PET-MAD-S 1.6 (machine-learned potential) gives Ga3Al2Sb2As3 [Imm2, no. 44] a mean atomic volume of 25.2 Å^3/atom.
DFT-LDA predicts that Na2MnSnTe4 [Cm, no. 8] has an electronic DOS in a window of about ±0.2 eV centered on the Fermi energy of 0.425 states/eV per atom, a spin polarization near the Fermi level of 37.57 % and a max. atomic spin moment m_s of 3.514 Bohr magnetons.
DFT (r2SCAN) gives a sheet of NbSe2 a vacuum work function of 5.72 eV.
DFT-LDA predicts that MnFePtNi [Pmmm, no. 47] (+2.4% uniaxial strain parallel to [100]) has a magnetic moment per atom of 1.58 μ_B/atom.
PW91 predicts that Sc2GaAlO6 [R3, no. 146] has a theoretical bandgap energy of 4.46 eV.
DFT (PBEsol) predicts that NiTeSe [P3m1, no. 156] (+2% uniaxial strain parallel to [0001]) has an electronic DOS in a window of about ±0.2 eV centered on the Fermi energy of 0.496 states/eV per atom, a Fermi velocity averaged over the Fermi surface of 5.453 10⁵ m/s, an E_strain of 1.572 meV atom⁻¹ and a σ_uniaxial (tensile > 0) of 1.273 GPa.
DFT-LDA predicts that hcp Nb [P6_3/mmc, no. 194] has an electronic DOS in a window of about ±0.2 eV centered on the Fermi energy of 1.299 states/eV per atom and a Fermi velocity averaged over the Fermi surface of 5.232 10⁵ m/s.
CHGNet 0.3.0 (machine-learned potential) predicts that Ni2CuSn [Amm2] (at 3 GPa) has a mean atomic volume of 13.0 Å^3/atom. In the lab, Ni2CuSn (Fm-3m) at ambient pressure shows a volume of 13.05 Å³/atom (diffraction).